First-principles data

TaRu (space group P4/mmm, no. 123) / r²SCAN+rVV10 / volume per atom: 15.7 A^3/atom [experiment: volume 15.96 Å³/atom (diffraction)]
NaPdPSe4 (space group I4/mcm, no. 140), (100) in-plane biaxial strain of -1% / PBE0@PBE / calculated min. direct gap: 2.789 eV
Cs2TiCl6 (space group Fm-3m) / HSE03 / calculated min. direct gap: 3.382 eV
SnGe (space group P63/mmc, no. 194), at p = 4.5 GPa / DFT (LDA) / electronic density of states at the Fermi level N(EF): 0.460 states/eV per atom
Sn4SiGe3 (space group Cm, no. 8), (001) in-plane biaxial strain of -1.5% / optB88-vdW / electronic density of states near the Fermi level (within about 0.2 eV): 0.100 states/eV per atom / E_strained − E_unstrained: 3.836 meV per atom / mean biaxial stress (tension positive): -1.393 GPa
LaInSc2O6 (space group R32, no. 155) / MACE-MPA-0 (machine-learned potential) / lowest optical-branch frequency at the BZ center (negative for an imaginary mode): -121.3 cm⁻¹
Li4RuCo3O8 (space group R-3m, no. 166) / CHGNet 0.3.0 (machine-learned potential) / elastic constant C44: 29.66 GPa / Hill-averaged Poisson ratio: 0.325 / longitudinal sound velocity vl (polycrystalline): 5.497 km s⁻¹ / shear sound speed (polycrystalline): 2.798 km s⁻¹ / Debye temperature ΘD from the average sound velocity: 455.4 K
Al6PAs2Sb3 (space group P3m1, no. 156), (0001) in-plane biaxial strain of +1.5% / PBE0 / calculated min. direct gap: 1.712 eV
InGaS2, two-dimensional (2D) nanosheet / DFT-PBEsol / directionally averaged hole effective mass (harmonic mean): 3.350 m₀
ZnV2O6 (space group C2, no. 5) / DFT (LDA) (remark: doubtful: this method may have relaxed the cell to another structure than the given one) / directionally averaged hole effective mass (harmonic mean): 2.224 m₀
α-TeVO4 (space group P21/c, no. 14), uniaxially strained by +3% along [100] / DFT-PBE / total magnetic moment per atom: 0.17 μB per atom
ScInN2 (space group P4/mmm), +0.75% uniaxial strain along [001] / GW (G0W0@LDA) / calculated electronic band gap: 1.34 eV
Mg3ZnO4 (space group R-3m) / DFT-PBEsol (remark: without LO-TO splitting) / ω_max(Γ): 649 cm⁻¹
Co2PtNiSi4 (space group Pm, no. 6) / DFT-r2SCAN / electronic density of states near the Fermi level (within about 0.2 eV): 0.252 states/eV per atom
L12 Ni3Pd (space group Pm-3m) / PET-OMat-S (machine-learned potential) / volume per atom: 12.0 A^3/atom
orthorhombic KNbO3 / DFT-PBE (remark: without LO-TO splitting) / ω_max(Γ): 605 cm⁻¹ [experiment: highest zone-centre phonon 600 cm⁻¹ (orthorhombic perovskite, ceramic, 300 K, Raman)]